First-principles data

Calculations on InCuS₂ [P3m1] with PET-MAD-S 1.6+D3(BJ) (machine-learned potential) yield a heat of formation of -0.61 eV atom⁻¹. Measurements on InCuS2 (I-42d) find a formation enthalpy of -221.7 kJ/mol.
With LDA, we obtain for AlGaLa₂O₆ [R3̄] a heat of formation of -3.39 eV atom⁻¹.
Calculations on GaCuSe₂ [P3m1] with PBE yield a heat of formation of -0.40 eV atom⁻¹. When GaCuSe2 (I-42d) is measured, the formation enthalpy is -316.6 kJ/mol.
Calculations on Ni₆PdMn [P4/mmm] with PBEsol yield a heat of formation of -0.01 eV atom⁻¹.
Calculations on SnSi5C4Ge2 [Cm] with LDA (remark: doubtful: it includes the strain energy of another functional's geometry) yield a heat of formation of 0.38 eV atom⁻¹.
Calculations on Mn₂Rb₂O₃ [I2₁3] with PBE+U yield a heat of formation of -1.59 eV atom⁻¹.
Calculations on Ru₆BSi₂ [P6̄2m] with PBE yield a heat of formation of -0.26 eV atom⁻¹.
With PBEsol, we obtain for Zn₃HgCd₂S₆ [P3m1] a heat of formation of -0.63 eV atom⁻¹.